Task: estimate the r²SCAN+D3(BJ) result for GaAlO3 (R3m, no. 160) (remark: doubtful: it includes the strain energy of another functional's geometry).
Answer: formation energy from the elements -2.58 eV/atom

Task: estimate the r2SCAN meta-GGA result for InBP2 (R3m, no. 160).
Answer: lattice parameter along the a axis 3.670 Å and cell parameter along the c axis 18.79 Å

Task: estimate the PBE+D4 result for the (010) facet of MgCuAl2 (Cmcm, no. 63) (9.2 Å thick).
Answer: calculated band gap E_g 0.00 eV

Q: What does DFT (PBE) give for a Ge substitutional on P (GeP) in Li2PNO2 (Cmc21, no. 36) (substitution level 1/6)?
A: The cell spin magnetic moment is 1 μB and the maximum site-projected spin moment is 0.392 μB.

Task: estimate the DFT (PBEsol) result for CsCl-type rubidium chloride.
Answer: mean atomic volume 29.4 Å³/atom
As measured, RbCl (Fm-3m) has a volume of 35.63 Å³/atom (diffraction).

Task: estimate the DFT (PBEsol) result for a neutral Sr-on-Zn antisite (SrZn) in SrZn2Sb2 (P-3m1, no. 164) (periodic cell with 30 atoms).
Answer: average nearest-neighbor outward relaxation at the defect site 0.280 Å and largest displacement magnitude among host-lattice atoms 0.283 Å

Task: estimate the PBE+D3(BJ) result for the (100) surface of SrCu2Sb2 (P4/nmm) (11.5 Å film).
Answer: average DOS within approximately ±0.2 eV of the Fermi level 0.314 states/eV per atom

Task: estimate the r²SCAN+D3(BJ)-ATM result for a Ti substitutional on vanadium (Ti_V) in sodium orthovanadate (Na3VO4) (I-42m, no. 121) (substitution level 1/4).
Answer: ΔE_sub 1.72 eV